Calculated properties

## AgIn5Te8 (space group P-42m)
r²SCAN results
G: 14 GPa
E: 35 GPa

## Sc4GeS3 (space group No. 166)
r²SCAN results
atomic volume: 19 A^3/atom

## bunsenite (nickel monoxide)
r²SCAN+rVV10 results
G: 103 GPa
E: 267 GPa
experiment: shear modulus = 90.77 GPa (single crystal, 298 K), Young's modulus = 231.9 GPa (single crystal, 298 K)

## KHfTe2 (space group R-3m), no spin
r²SCAN+rVV10 results
theoretical density: 6.46 g/cm³
cohesive energy per atom: 4.20 eV/atom
density of states at the Fermi level: 0.498 per eV per atom

## Hf2Au (space group No. 139)
r²SCAN results
net magnetic moment μ: 0.0 μB/atom

## ordered Cd0.25Zn0.75Te (space group No. 215)
HSE results
calculated bandgap: 2.0 eV

## BaZn2O3 (space group No. 33)
r²SCAN results
bulk modulus B0: 91 GPa

## InAlS3 (space group P61)
r²SCAN+rVV10 results
atomic volume: 23 A^3/atom

## Mo4Ru (space group No. 166)
G₀W₀@r²SCAN results
excited-electron lifetime at 2 eV from one-shot GW: 7.7 fs
inelastic mean free path (IMFP) of 2 eV electrons from G₀W₀: 2.11 nm
inelastic mean free path (IMFP) of 5 eV electrons from G₀W₀: 1.4 nm
hot-hole lifetime at 2 eV (G0W0): 8.5 fs
hole λ_inel (2 eV, G₀W₀): 3.2 nm

## PbZrO4 (space group No. 88)
r²SCAN+rVV10 results
theoretical density: 8.32 g/cm³
E_compound − E_competing phases: 38 meV atom⁻¹
cohesive energy per atom: 5.79 eV/atom

## MnPt5P (space group No. 123)
r²SCAN results
enthalpy of formation: -0.5 eV/atom

## CuNiS2 (space group No. 36)
r²SCAN+rVV10 results
calculated bandgap: 0.0 eV

## PrGaTe2 (space group No. 26), (010) surface plane
r²SCAN+rVV10 results
work function: 4.1 eV

## rhombohedral molybdenum(IV) sulfide
HSE06+D3 results
atomic volume: 17 A^3/atom
experiment: volume = 17.73 Å³/atom (diffraction)

## AgCuAl2Te4 (space group No. 82)
Boltzmann equation in r²SCAN+rVV10 results
relative coherence contribution to the lattice thermal conductivity at room temperature (BTE, r2SCAN): 2.00 %
ratio of maximum to minimum directional lattice thermal conductivity at room temperature from the Boltzmann transport equation with the r2SCAN functional: 1.23
minimum over directions of the lattice thermal conductivity κl at room temperature from r2SCAN Boltzmann transport: 3.40 W/m-K
average frequency-normalised phonon linewidth at room temperature (Boltzmann transport, r2SCAN): 1.61 %
average lattice thermal conductivity at room temperature (r2SCAN+rVV10): 3.92 W/m-K

## ordered Cd0.2Zn0.8S (space group No. 160)
Boltzmann transport with scattering in proportion to the density of states (r²SCAN's bands fitted to HSE06's, with spin-orbit coupling) results
thermopower at 600 K for hole doping of 10²¹ cm⁻³ in the DOS scattering model: 40 μV/K